Calculated properties

## PdPtP4 (P2_1/c)
r2SCAN meta-GGA results
ion-clamped dielectric constant: 19.39

## KNa2Nb3O9 (P3c1)
r²SCAN, of the electrons alone, at long wavelengths results
n_max − n_min: 0.076
refraction index: 2.213

## Na3Cu4Se4 (C2/m)
r²SCAN+rVV10, from the optical spectrum results
Drude plasma energy ħω_p: 2.32 eV

## RbBF4 (R3m)
r²SCAN, of the electrons alone, at long wavelengths results
refraction index: 1.343
n_max − n_min: 0.001
measured: RbBF4 (Pnma): refractive index = 1.333 (at 589 nm)

## RuIr (R-3m)
r2SCAN meta-GGA results
volume: 14 Å3/atom

## LiSn2Se3 (Immm)
linear response in PBEsol results
EPC constant λ: 1.02

## CaSiB (Immm)
r2SCAN meta-GGA results
heat of formation: -0.4 eV/atom

## BaLa2S4 (I-42d)
HSE06 hybrid DFT results
computed band gap: 3.0 eV

## MgHgO2 (R-3m)
r²SCANh results
computed band gap: 3.1 eV

## SrHg2 (Imma)
r2SCAN meta-GGA results
ρ: 9.54 g/cm3
ΔE vs. competing phases: -55 meV atom⁻¹
cohesive energy: 1.47 eV/atom
Fermi-level density of states: 0.58 per eV per atom

## SrPdC3 (P6/mmm)
r2SCAN meta-GGA results
heat of formation: -0.3 eV/atom

## TlCaCl3 (Pnma)
r²SCAN+rVV10 results
static dielectric constant ε_0: 12

## LiBO2 (P4_12_12)
r2SCAN meta-GGA results
volume: 7 Å3/atom
measured: LiBO2 (P21/c): volume = 9.26 Å³/atom (diffraction)

## Na2VO(P2O7) (P4bm)
r²SCAN+U results
ρ: 2.87 g/cm3
ΔE vs. competing phases: 48 meV atom⁻¹

## Sr2H2IBr (P21/m)
r²SCAN+rVV10 results
net spin moment: 0.0 μB/atom

## hexagonal LiZnSb (P63mc)
r2SCAN meta-GGA results
volume: 20 Å3/atom

## PtPI (F-43m)
r²SCAN+rVV10, averaged at 300 K results
average hole effective mass: 0.942 m_e

## SrSiS3 (Cmce)
r²SCAN+rVV10 results
volume: 26 Å3/atom

## CdSiN2 (I-42d)
r2SCAN meta-GGA results
ρ: 5.95 g/cm3
ΔE vs. competing phases: 23 meV atom⁻¹
cohesive energy: 4.56 eV/atom

## ZrSn2 (Fddd)
r2SCAN meta-GGA results
heat of formation: -0.4 eV/atom

## NaReO3 (Pm-3m)
r2SCAN meta-GGA results
remark: the magnetic order is undecided
maximum on-site magnetic moment: 0.19 μ_B
μ_0M: 0.00 T
absolute DOS spin polarization at E_F: 0.0 %
magnetic energy difference ΔE = E_other − E_FM (lowest-energy other order): -1 meV per magnetic atom

## BaPt (P63/mmc)
r²SCAN+rVV10, for the best-conducting or the mean polarisation results
remark: above a zero of ε1 at 0.24 eV that is too damped to count
lowest plasmon energy (best-conducting or mean polarization): 7.74 eV

## Cs2NbO3F (Amm2)
HSE06 hybrid DFT results
computed band gap: 3.8 eV

## ZrNi2Si2 (I4/mmm)
r²SCAN, from the Fermi surface results
average plasma frequency: 5.37 eV

## KNbS3 (Cmc2_1)
r2SCAN meta-GGA results
heat of formation: -1.3 eV/atom

## CrThGeO7 (R3m)
r²SCAN, of the electrons alone, at long wavelengths results
refraction index: 1.672
n_max − n_min: 0.031

## Sn9P8S (I4/mmm), (110) surface
DFT (PBEsol) results
surface energy per unit area: 0.5 J/m²

## Lu3C4I2 (C2/m)
r²SCAN+rVV10 results
heat of formation: -0.7 eV/atom

## TlBiS2 (P6_3/mmc)
r²SCAN+rVV10 results
hole effective mass in the heaviest direction: 0.33 m_e
VB1–VB2 splitting at the VBM: 0.82 eV
closest approach in energy of the next band to the lowest conduction band in the vicinity of the CBM: 1.07 eV
smallest separation ΔE_min to the next band for near-edge hole states: 0.62 eV
max(m_e*, m_h*) over all directions: 0.33 m_e

## Ga2GeTe (I-42d)
r²SCAN+rVV10 results
heat of formation: -0.2 eV/atom

## Ba2PdHg (Fm-3m)
anisotropic Eliashberg theory in PBEsol results
critical temperature within the anisotropic Migdal–Eliashberg formalism: 1.3 K

## HgCd (P6/mmm)
r²SCAN+rVV10, for the best-conducting or the mean polarisation results
lowest plasmon energy (best-conducting or mean polarization): 7.16 eV